Calculations on Al4PAsSb2 [Cm] with DFT (r2SCAN) yield a lowest optical phonon at the zone centre (negative if imaginary) of 63.30 cm⁻¹. With PET-MAD-S 1.6 (machine-learned potential), we obtain for In6Se7 [P2_1/m] a volume of 26 Å³ per atom. In experiments on In6Se7 (P21), the volume is 25.55 Å³/atom (diffraction). With MACE-MPA-0+D3(BJ) (machine-learned potential), we obtain for Pb3Hf2TiO9 [Pm] a volume of 14 Å³ per atom. Calculations on InGa5SbAs5 [P3m1] with PET-OMAD-S (machine-learned potential) (remark: without LO-TO splitting) yield a highest zone-center phonon frequency of 259 cm⁻¹. With DFT (PBE), we obtain for LaBiRu2O6 [R3] a volume of 13 Å³ per atom. Calculations on LiCuCl2 [R-3m] with PW91 yield a mean electron effective mass of 0.38 electron masses. With SevenNet-l3i5 (machine-learned potential), we obtain for SnSrTi2O6 [Amm2] a lowest optical phonon at the zone centre (negative if imaginary) of -43.29 cm⁻¹. With DFT (LDA), we obtain for ZnB2I8 [P-3m1] a mean electron effective mass of 0.63 electron masses. With SevenNet-0 (machine-learned potential), we obtain for ZrTaCl6 [Fm-3m] a longitudinal speed of sound in a polycrystal of 4.265 km/s, a transverse speed of sound in a polycrystal of 2.435 km/s and an elastic Debye temperature of 258.5 K. Calculations on SiO2 [P6222] (+2.4% biaxial strain in the (0001) plane, other dimensions held) with SevenNet-0 (machine-learned potential) yield an energy relative to the unstrained cell of 13.73 meV/atom and a mean in-plane stress, positive in tension of 6.346 GPa. With SevenNet-l3i5 (machine-learned potential), we obtain for CoPSe3 [R-3] (remark: doubtful: it includes the strain energy of another functional's geometry) a formation energy of -0.1 eV per atom. With DFT (PBE), we obtain for ScPb2TaS6 [Fm-3m] a formation energy of -0.8 eV per atom. With DFT (PBEsol), we obtain for GeTiO4 [F-43m] (remark: without LO-TO splitting) a highest zone-center phonon frequency of 1018 cm⁻¹. Calculations on Sr2CaF6 [Immm] (15 GPa) with DFT (PBEsol) yield a volume of 13 Å³ per atom. With DFT (PBE), we obtain for calcite LuBO3 [R-3c] (on the lattice of InBO3) a lowest optical phonon at the zone centre (negative if imaginary) of 82.14 cm⁻¹, a mean electronic relative permittivity of 3.491, a long-wavelength refractive index (mean over directions) of 1.869 and a birefringence (extraordinary less ordinary index) of -0.102. With PET-OMat-S (machine-learned potential), we obtain for Ga7AlAs8 [P-4m2] (remark: without LO-TO splitting) a highest zone-center phonon frequency of 368 cm⁻¹. With WC, we obtain for MnAuAl4 [I422] a net magnetic moment of 0.4 μB per atom. With DFT (PBE), we obtain for Be3NF3 [Pm-3m] a formation energy of -2.0 eV per atom. Calculations on TaNbVN3 [P3m1] with revPBE yield a density of states within about 0.4 eV of the Fermi level of 0.301 states/eV per atom. Calculations on Cd4HfSnO8 [P2/m] with DFT (r2SCAN) yield a mean electron effective mass of 0.22 electron masses. With r2SCAN+D4, we obtain for InNa2AgO2 [I4mm] (remark: without LO-TO splitting) a highest zone-center phonon frequency of 530 cm⁻¹. Calculations on Ga5AlAs6 [P3m1] with DFT (PBEsol) yield a calculated smallest direct gap of 0.529 eV. With HSE06@PBE, we obtain for SnZn3O4 [Cm] a calculated smallest direct gap of 2.269 eV. With DFT (PBEsol), we obtain for BaAg2Pb [R-3m] (uniaxially strained by -3% along [0001]) a volume of 28 Å³ per atom.